Calculated properties

At the SCAN level, Pb5S2Se2Te in I-4m2 (remark: doubtful: it includes the strain energy of another functional's geometry) shows a formation energy per atom of -0.32 eV/atom.

According to B3LYP, tetragonal TiZrSrBaO6 in P4/n has a calculated energy band gap of 4.32 eV.

At the PBE level, trigonal Al2Ga4P3As3 in P3m1 shows a formation energy per atom of -0.42 eV/atom.

At the HSEsol level, orthorhombic GaInTe2 in I222 (+2% (100) biaxial strain) shows a calculated energy band gap of 0.48 eV.

At the PBEsol level, trigonal HgCdMgS3 in P3m1 shows a calculated energy band gap of 0.65 eV.

According to MACE-MPA-0 (machine-learned potential), NaV2O5 in Cmcm has an average volume per atom of 15.2 A^3/atom. Measurements on NaV2O5 (Pmmn) find a volume of 12.12 Å³/atom (diffraction).

According to SCAN, tetragonal SnRuSr2O6 in P4/mmm (remark: not the ground state; doubtful: a missing or small moment may come from starting with too little spin, or none) has a total magnetic moment per atom of 0.00 μB per atom.

According to PBE, rhombohedral Zr5C2N3 in R-3m (+2.4% (0001) biaxial strain) has a DOS within ~0.2 eV of E_F of 0.250 states/eV per atom.

According to r²SCAN, monoclinic Ga5InP3As3 in Cm (-1.5% (001) biaxial strain) has a reciprocal of the direction-averaged inverse hole effective mass of 0.213 m0, a strain energy per atom of 4.797 meV/atom and a mean biaxial stress (tension positive) of -2.308 GPa.

According to PBE, rhombohedral B4NP3 in R3m has a calculated energy band gap of 0.92 eV.

At the LDA level, rhombohedral Sb (+2.25% (0001) biaxial strain, out-of-plane dimension fixed) shows a strain energy per atom of 10.53 meV/atom and a mean biaxial stress (tension positive) of 2.830 GPa.

At the SCAN level, hexagonal Zn in P6/mmm shows an average volume per atom of 14.5 A^3/atom. Experimentally, Zn (P63/mmc) has a volume of 15.21 Å³/atom (diffraction).